hybrid DFT (HSE06) gives an Al dopant on a Cu site in copper zinc tin selenide (Cu2ZnSnSe4) in I-42m, No. 121 (on 1 of 8 sublattice sites) a computed largest eigenvalue gap in the neighborhood of the Fermi level of 0.450 eV and a computed gap between the highest occupied and lowest unoccupied levels of 0.000 eV. Measurements on undoped Cu2ZnSnSe4 (tetragonal (kesterite or stannite), I-4) find a band gap of 0.95 eV (300 K, spectroscopic ellipsometry).
hybrid DFT (HSE06) gives a Ge dopant on an Al site in AlB2P3 in Pmm2, No. 25 (on 1 of 8 sublattice sites) a computed largest eigenvalue gap in the neighborhood of the Fermi level of 0.783 eV and a computed gap between the highest occupied and lowest unoccupied levels of 0.000 eV.
r2SCAN+rVV10 predicts that a vanadium dopant on an Ir site in Sr4IrO6 in R-3c, No. 167 (on 1 of 4 sublattice sites) has a computed largest eigenvalue gap in the neighborhood of the Fermi level of 1.940 eV and a computed gap between the highest occupied and lowest unoccupied levels of 0.000 eV.
hybrid DFT (HSE06) gives hexagonal InGaO3 in P6_3/mmc, No. 194 a computed largest eigenvalue gap in the neighborhood of the Fermi level of 3.282 eV and a computed gap between the highest occupied and lowest unoccupied levels of 3.282 eV. In experiments on InGaO3 (β-Ga2O3 type, C2/m), the band gap is 3.3 eV (approximate).
DFT (PBEsol) gives a neutral Be vacancy defect (next to 3 S and 1 Se) in Be2Zn3S3Se2 in R3m, No. 160 (supercell of 40 atoms) (remark: doubtful: the moment doesn't fit the electron count, so bands are partly filled on this k-mesh) a computed largest eigenvalue gap in the neighborhood of the Fermi level of 2.155 eV and a computed gap between the highest occupied and lowest unoccupied levels of 0.000 eV.
hybrid DFT (HSE06) gives MgCdHg2Se4 in P3m1 a computed largest eigenvalue gap in the neighborhood of the Fermi level of 0.762 eV and a computed gap between the highest occupied and lowest unoccupied levels of 0.762 eV.
DFT (r2SCAN) predicts that a neutral Cu vacancy defect in La4Cu4O4SSe3 in P4mm, No. 99 (supercell of 32 atoms) has a computed largest eigenvalue gap in the neighborhood of the Fermi level of 1.968 eV and a computed gap between the highest occupied and lowest unoccupied levels of 0.000 eV.
GW (G0W0 from HSE06) gives Ag substituting for Cu in stannite Cu2CdSnS4 in I-42m (1 in 8) (remark: doubtful) a computed largest eigenvalue gap in the neighborhood of the Fermi level of 0.732 eV. In the lab, undoped Cu2CdSnS4 (stannite, I-42m) shows a band gap of 1.29 eV (direct).
DD-r2SCANH gives a neutral O interstitial in magnesium metavanadate (MgV2O6) in C2/m, No. 12 (supercell of 27 atoms) a computed largest eigenvalue gap in the neighborhood of the Fermi level of 4.814 eV and a computed gap between the highest occupied and lowest unoccupied levels of 4.814 eV.
AM05 predicts that Mg7BeC16 in Immm, No. 71 (distant dopant pair) has a computed largest eigenvalue gap in the neighborhood of the Fermi level of 2.343 eV and a computed gap between the highest occupied and lowest unoccupied levels of 2.343 eV.
hybrid DFT (HSE06) gives Ge substituting for Ga in AgCd2GaSe4 in I-42m (1 in 5) a computed largest eigenvalue gap in the neighborhood of the Fermi level of 0.820 eV and a highest spin moment of any atom of 0.087 Bohr magnetons. Experimentally, undoped AgCd2GaSe4 (phase not stated) has a band gap of 1.7 eV (293 K, approximate value).
hybrid DFT (HSE06) predicts that a Se dopant on a N site in CaBe2N2 in I4/mcm, No. 140 (on 1 of 16 sublattice sites) has a computed largest eigenvalue gap in the neighborhood of the Fermi level of 3.392 eV and a computed gap between the highest occupied and lowest unoccupied levels of 0.000 eV.